Computed values

[SCAN] Mo4Co3Ir in Pmm2, No. 25: calculated band gap = 0.00 eV
[hybrid DFT (HSE06)] TiZrO4 in C2/m, No. 12, +3% uniaxial strain parallel to [001]: calculated band gap = 4.70 eV [experiment: unstrained TiZrO4 (alloy, Pbcn): band gap = 3.65 eV (diffuse reflectance at room temperature)]
[DFT-PBEsol] UBi2O6 in P-3m1, No. 164, +3% isotropic strain within the (0001) plane: calculated band gap = 1.37 eV
[hybrid DFT (HSE06)] Nb2Sn3S3Se7 in P3m1, No. 156: calculated band gap = 0.00 eV
[DFT-PBEsol] Hf3ZrPd4Ge4 in Pm, No. 6, -0.5% isotropic strain within the (001) plane: calculated band gap = 0.00 eV
[r²SCAN+rVV10] PtRuNiSi3 in Pm, No. 6: calculated band gap = 0.00 eV
[hybrid DFT (HSE06)] La3Pd4Cu4 in Immm, No. 71, +1.5% uniaxial strain parallel to [100]: calculated band gap = 0.00 eV
[hybrid DFT (HSE06)] InGa3NAs3 in P3m1: calculated band gap = 0.00 eV
[DD-PBE0] 8H-silicon carbide, -2.4% (11-20) biaxial strain, out-of-plane dimension fixed: calculated band gap = 2.45 eV [experiment: unstrained SiC (8H, P63mc): band gap = 2.86 eV (indirect, exciton gap)]
[PBE0-1/3] Ga4Al4P5As3 in P3m1, No. 156: calculated band gap = 2.94 eV
[HSEsol] Pb4Zn2S3Se3 in C2/m, No. 12: calculated band gap = 0.60 eV
[GW (G0W0@PBE)] LiSbS2 in Pnma, No. 62: calculated band gap = 2.51 eV
[DFT-PBEsol] Hf2PdN in Cmcm, No. 63, +3% uniaxial strain parallel to [100]: calculated band gap = 0.00 eV
[DFT (r2SCAN)] TaMoRh2 in P4/mmm, No. 123, under 5 GPa pressure: calculated band gap = 0.00 eV
[hybrid DFT (HSE06)] CdHgZn2S4 in Ama2, No. 40: calculated band gap = 2.04 eV
[BEEF-vdW] BaTa3O8 in C2/m, No. 12, constrained to the BaV3O8 lattice: calculated band gap = 0.00 eV
[LDA+SOC] RuFe2ZnC in P4/mmm, No. 123, under 15 GPa pressure: calculated band gap = 0.00 eV
[vdW-DF-C09] HgSbP in R3m: calculated band gap = 0.00 eV
[hybrid DFT (HSE06)] Sr2PtCu in P6_3/mmc, No. 194, +1.5% isotropic strain within the (0001) plane: calculated band gap = 0.00 eV
[MN15-L] AlBNP in C2/m, No. 12, under 5 GPa pressure: calculated band gap = 1.63 eV
[HISS] Al9In3N2 in P-3m1, No. 164, constrained to the Sc9In3N2 lattice: calculated band gap = 0.00 eV
[optPBE-vdW] SnHfMoSe6 in P3m1: calculated band gap = 0.00 eV
[DFT (LDA)] CaAl2Sb in P4/mmm, on the lattice of CaIn2Sb: calculated band gap = 0.00 eV
[WC] B2 PdIn, +3% isotropic strain within the (111) plane: calculated band gap = 0.00 eV [experiment: unstrained PdIn (B2, Pm-3m): band gap = 0 eV (a metal, no gap)]